First-principles data

With PBEsol, we obtain for U2CoPtPb [Pmc21] a magnetic moment per atom of 0.5 μB per atom.
With r²SCAN, we obtain for MgEu2H6 [P-3m1, No. 164] a magnetic moment per atom of 1.6 μB per atom.
With PBEsol, we obtain for CrTi2Zr2N5 [Cm, No. 8] (spins 120° spiral) a magnetic moment per atom of 0.0 μB per atom.
With MN15-L, we obtain for L12-ordered Pt3Cr a magnetic moment per atom of 0.8 μB per atom. Experiment gives it a saturation moment per atom of 0.63 μB (spontaneous magnetization).
Calculations on VNb2ZrN4 [P2/m, No. 10] (spins alternating (100) planes) with HSE06 yield a magnetic moment per atom of 0.0 μB per atom.
With PBEsol+SOC, we obtain for Ni2UB2C [I4/mmm, No. 139] (+1.5% uniaxial strain along [110]) a magnetic moment per atom of 0.0 μB per atom.
Calculations on TcMnF6 [Fm-3m, No. 225] (spins ferromagnetic) with r2SCAN0 yield a magnetic moment per atom of 0.2 μB per atom.
With PBEsol, we obtain for Co2B [I4/mcm] a magnetic moment per atom of 0.6 μB per atom. When it is measured, the saturation moment per atom is 0.507 μB (Al2Cu type, bulk magnetic measurements).